Computed values

LDA predicts that InZn2Y [#63] has a D(E) averaged from about 0.2 eV below to about 0.2 eV above EF of 0.345 states/eV per atom.
Measurements on Fe2B (I4/mcm) find a band gap of 0 eV (a metal, no gap). TM gives Fe2B [#140] a calculated energy gap of 0.00 eV.
MACE-MPA-0 (machine-learned potential) gives Sc3C2 [#166] (under an applied pressure of 10 GPa) a V/N of 14.8 A^3/atom.
PET-OMat-S+D3(BJ) (machine-learned potential) predicts that C2H10N2OSe3W [#14] (remark: doubtful: it relaxed to a cell whose proportions differ from the given one's by over 8%) has a bulk modulus K of 20 GPa.
Measurements on unstrained CdGeP2 (I-42d) find a volume of 22.15 Å³/atom (diffraction). r2SCAN predicts that CdGeP2 chalcopyrite (+3% (001) biaxial strain) has a V/N of 23.0 A^3/atom.
SevenNet-0 (machine-learned potential) gives HgCd4O5 [#12] a formation enthalpy of -0.87 eV/atom.
r2SCAN gives MnRb2Br4 [#139] (remark: not the ground state) a bulk modulus K of 19 GPa.
PBEsol gives InCuSi2O6 [#146] (-0.5% (0001) biaxial strain) a V/N of 9.7 A^3/atom.